First-principles data

La2Au3Zn (Fmmm) | r2SCAN | E_f: -0.82 eV per atom
VSbO4 (Pnna), (001) surface | r2SCAN | ionization potential (IP): 6.96 eV
ScNi (Pm-3m) | r2SCAN+rVV10 | atomic volume: 15.4 Å³ per atom [experiment: volume = 15.94 Å³/atom (diffraction)]
TiWNi6 (Pmm2), (001) surface | r2SCAN (remark: on the first side of (001), with the saddle 0.14 eV below the gas) | activation barrier Ea for dissociative adsorption of H2O(g) calculated with the r2SCAN functional: 0.00 eV
PbSi3Te4 (Pm-3m) | r2SCAN+rVV10 | mass density: 6.14 g/cc | decomposition energy (negative if stable): 368 meV/atom | E_coh per atom: 3.26 eV per atom | total density of states (TDOS) at EF: 0.05 per eV per atom
Ni3Ir (Pnma), (010) face | RPBE | RPBE adsorption energy of O: 0.138 eV
BaTa2Nb2O6 (P4/mmm) | r2SCAN | atomic volume: 13.0 Å³ per atom
Li2Se2 (P-1) | r2SCAN+rVV10 | mass density: 3.44 g/cc | decomposition energy (negative if stable): 56 meV/atom | E_coh per atom: 3.17 eV per atom
Ir2SbO6 (C2/m) | r2SCAN+rVV10 | net magnetic moment μ: 0.00 μ_B/atom
Zr4Ta2C5 (P-3m1) | r2SCAN | weighted surface energy of the Wulff shape: 1.81 J m⁻² | fractional area of the dominant set of symmetry-equivalent faces on the Wulff polyhedron: 71.5 % | flatness of the Wulff construction: 1.02 | elongation ratio of the Wulff shape: 1 | particle sphericity from the Wulff construction: 0.84 | formation energy of a 5 nm nanoparticle: -0.627 eV per atom
MgP2 (C2/c) | HSE06 | calculated Eg^dir: 1.43 eV
Ti4As3 (I-43d), (100) surface | PBEsol | work function: 4.17 eV
rhombohedral BiFeO3 | r2SCAN+rVV10 | rigidity modulus: 43 GPa | Young's modulus (Y): 116 GPa
Sc3Co2Si3 (Cmcm), (010) face | r2SCAN | surface energy per unit area: 1.36 J m⁻²
Tm5Ni2In4 (Pbam) | r2SCAN | ΔE for the lowest-energy site swap of two unlike atoms: 1.61 eV
Sc4Zr2Co2N (C2/m) | r2SCAN | maximum local moment m_max: 0.75 μ_B | magnetisation μ0M: 0.00 T | abs(P(EF)): 0.00 % | lowest energy among non-FM spin configurations, referenced to FM: -9.6 meV per magnetic atom
TaNbW (Fmm2), dilute solid solution of palladium | r2SCAN | dissolution energy of palladium: -0.27 eV | solution energy of Pd at the solubility limit: 0.72 eV | misfit volume of Pd: -3.2 Å³
Nb7Rh6 (R-3m), (20-25) face | r2SCAN | work function: 4.42 eV
Cu2ZnSnTe3Se (P1) | r2SCAN+rVV10 | E_f: -0.29 eV per atom
ScTi2N2 (Immm), (103) face | r2SCAN (remark: on (103), N next to Sc, H to Sc and Ti) | r2SCAN NH3* dissociation barrier: 0.75 eV | r2SCAN saddle-point energy for NH3 dissociation: -0.056 eV
NaGaTe2 (I4/mcm) | HSEsol | E_f: -0.70 eV per atom
spinel Mg2GeO4 | evGW0 from r2SCAN | minimum direct band gap (evGW0): 6.94 eV [experiment: Mg2GeO4 (spinel, Fd-3m): optical gap = 5.1 eV (film, spectroscopic ellipsometry)]
Cd4BeTe5 (I-4), P(Te) | the study of a defect (r2SCAN+rVV10, against HSE06's band edges) | ΔEf of the defect at midgap under optimal growth conditions for its formation: 0.69 eV | E_form (lowest-energy defect site, midgap EF, growth conditions favouring the defect): 0.69 eV
CaCu (Cmcm) | r2SCAN | mean energy for a set of vacant lattice sites: 1.16 eV
B4C (Cm), Cr on B's site | the study of a defect in HSE06 (with r2SCAN's lattice and size correction) | HSE06 donor ionization energy: 2.63 eV | EA − E_VBM of the defect (HSE06): 2.73 eV | min(ET − EV, EC − ET) for the deepest defect level in HSE06: 1.16 eV
Nb3Se2 (I4/mmm), (001) face | r2SCAN+D4 | work function: 4.01 eV
K2MgZnF6 (P4/mmm) | r2SCAN+rVV10, averaged at 300 K | avg. mh*: 2.15 m_0
Zr5O2 (C2/c), (22-1) face, slab: large | r2SCAN | r²SCAN adsorption energy of H: -1.42 eV
Ca4InN (Cmcm) | r2SCAN+rVV10 | mass density: 3.04 g/cc | decomposition energy (negative if stable): 13 meV/atom | E_coh per atom: 3.43 eV per atom | total density of states (TDOS) at EF: 0.35 per eV per atom
Hf2VFeAl2 (Amm2) | r2SCAN | mass density: 8.77 g/cc | decomposition energy (negative if stable): 54 meV/atom | E_coh per atom: 5.22 eV per atom | total density of states (TDOS) at EF: 0.69 per eV per atom
Hf2Rh3In2 (R3m), (01-18) face | r2SCAN | surface energy per unit area: 1.68 J m⁻²
MgSbF5 (P21/c) | r2SCAN | E_f: -3.02 eV per atom